Calculated properties

At the PET-OMat-S (machine-learned potential) level, ordered Mg₀.₂₅Zn₀.₇₅Te (P4̄3m) shows a bulk modulus of 40 GPa.
According to PET-OMAD-S (machine-learned potential), YSc2Al2N5 (R3m) (remark: without LO-TO splitting) has a highest zone-center phonon frequency of 706 cm-1.
At the optPBE-vdW level, Rh3Zn2 (R-3m) shows a density of states within about 0.2 eV of the Fermi level of 1.089 states/eV per atom.
At the PBEsol level, In₆NSb₂PAs₂ (Cm) ((001) in-plane biaxial strain of +2.4%) shows a calculated band gap of 0.0 eV.
According to r2SCAN, zinc molybdenum oxide (Zn₂MoO₄) (C2/c) has a formation energy of -1.7 eV/atom.
At the PBEsol level, Cu₂SiSe₃ (Cc) shows a lattice constant a of 6.641 Å, a lattice constant b of 11.64 Å, a lattice constant c of 6.663 Å, a density of 5.336 g/cm³, a mean distance to the nearest neighbour of 2.322 Å and a β of the conventional cell of 108.7 °. Measurements on it find a = 6.669, b = 11.797, c = 6.633 Å (single crystal, single-crystal X-ray diffraction, on the paper's own axes) and a density of 5.15 g/cm³ (β, monoclinic).
At the HSE12 level, Fe6IrSi (R-3m) shows a volume of 13 Å³/atom.
According to r2SCAN, Sn7S6Se (R-3) (+2.25% biaxial strain in the (11-20) plane, other dimensions held) has an energy relative to the unstrained cell of 7.686 meV/atom and a mean in-plane stress, positive in tension of 1.826 GPa.
At the PET-MAD-S 1.6+D3(BJ) (machine-learned potential) level, C₄Br₆ (C2/m) shows a formation energy of 0.3 eV/atom.
At the HSE06 level, barium tantalum oxide (BaTa₂O₆) (C2/m) shows a density of 6.993 g/cm³, a mean distance to the nearest neighbour of 1.966 Å, a lattice constant a of 9.991 Å, a lattice constant b of 3.901 Å, a lattice constant c of 7.881 Å and a β of the conventional cell of 113.0 °. As measured, BaTa2O6 (hexagonal, P6/mmm) has a density of 7.65 g/cm³ (experimental density).
According to EAM (force field), intermetallic Ti₄CoCu₈Al₃ (P4/mmm) ((001) in-plane biaxial strain of -0.8%) (remark: doubtful: it relaxed to a cell whose proportions differ from the given one's by over 8%) has a volume of 14 Å³/atom.
According to r2SCAN, SbGaS₂Se (Cmc2₁) has a mean electron effective mass of 0.59 m_e.
According to PBEsol, CuCr5Se8 (F-43m) (+2.4% biaxial strain in the (001) plane) has a density of states within about 0.4 eV of the Fermi level of 0.290 states/eV per atom, a spin polarisation near the Fermi level of 91.64 %, a largest spin moment on one atom of 3.300 μB, an energy relative to the unstrained cell of 4.616 meV/atom and a mean in-plane stress, positive in tension of 1.579 GPa.
According to PET-OMAD-S (machine-learned potential), FeSi-type CoSi has a shear modulus (Hill average) of 119.9 GPa, a Young's modulus (Hill average) of 305.7 GPa, an elastic constant C11 of 381.1 GPa, an elastic constant C12 of 149.2 GPa, an elastic constant C44 of 122.6 GPa and a Poisson's ratio (Hill average) of 0.275. Experimentally, it has a C11 of 345.3 GPa (single crystal, 300 K), a C12 of 131.3 GPa (single crystal, 300 K) and a C44 of 115.9 GPa (single crystal, 300 K).
At the SevenNet-0 (machine-learned potential) level, calcium lanthanum iron silicide (CaLaFe₄Si₄) (P4/mmm) shows a bulk modulus of 111 GPa.
At the r2SCAN level, ruthenium tantalum vanadium oxide (Ru₂TaVO₈) (Imm2) ((010) biaxial strain, ε_∥ = +2.4%, ε_⊥ = 0) shows a density of states within about 0.4 eV of the Fermi level of 0.451 states/eV per atom and a mean in-plane stress, positive in tension of 13.49 GPa.
According to r2SCAN, intermetallic TiNi₂Al₅ (I4/mmm) has a density of 4.567 g/cm³, a mean distance to the nearest neighbour of 2.495 Å, a lattice constant a of 3.915 Å, a lattice constant c of 14.24 Å and a mean distance from the Ti site to its 12 nearest neighbours of 2.811 Å.
According to r2SCAN, platinum manganese oxide (PtMnO₂) (R3̄m) has a density of states within about 0.2 eV of the Fermi level of 0.449 states/eV per atom, a spin polarisation near the Fermi level of 72.96 % and a largest spin moment on one atom of 3.814 μB.
At the PBEsol level, scandium iron cobalt carbide (ScFe₂CoC) (P4/mmm) (remark: doubtful: two programs disagree under PBEsol) shows a net magnetic moment of 0.1 μB/atom.
At the optB88-vdW level, MoW3Se7Te (P3m1) shows a formation energy of -0.5 eV/atom.
At the MACE-MPA-0 (machine-learned potential) level, Cr₂ZrSiC₄ (P3m1) shows an elastic constant C44 of 43.78 GPa, a Poisson's ratio (Hill average) of 0.350, a longitudinal speed of sound in a polycrystal of 6.566 km/s, a transverse speed of sound in a polycrystal of 3.152 km/s and an elastic Debye temperature of 469.5 K.
At the mBEEF level, Pb₄CdS₄Se (R3m) (at the lattice parameters of MgPb₄S₄Se) shows a calculated smallest direct gap of 0.974 eV.
According to HSE06, magnesium manganese selenide (Mg₂MnSe₃) (Imm2) (at p = 1 GPa) has a calculated band gap of 2.8 eV.
At the PBEsol level, lanthanum germanide (LaGe) (F4̄3m) shows a formation energy of 0.0 eV/atom.
According to LDA+U+SOC, CdGdAsO (P4/nmm) has a net magnetic moment of 1.7 μB/atom.
According to LDA, ordered InP₀.₂Sb₀.₈ (R3m) has a volume of 32 Å³/atom.
According to PBEsol, intermetallic Mn₃Fe₃Co₂Ni₂ (P4mm) (remark: doubtful) has a net magnetic moment of 0.8 μB/atom.
At the PBEsol+D3(BJ) level, antifluorite Mg₂Ge (Fm3̄m) ([001] axis strained uniaxially by +2%) shows an energy relative to the unstrained cell of 2.572 meV/atom and a uniaxial stress, positive in tension of 2.143 GPa.
According to LDA+U, MgNbVO6 (Cm) has a calculated smallest direct gap of 2.648 eV.
According to PET-MAD-S 1.6+D3(BJ) (machine-learned potential), ordered WTe₀.₇₅Se₁.₂₅ (Cm) has a bulk modulus of 41 GPa.
According to PBEsol, intermetallic PuIn₂ (P6/mmm) (remark: not the ground state; doubtful) has a lattice constant c of 3.197 Å.
According to PBEsol, chromium germanide (Cr₃Ge) (Fm3̄m) has a formation energy of 0.0 eV/atom.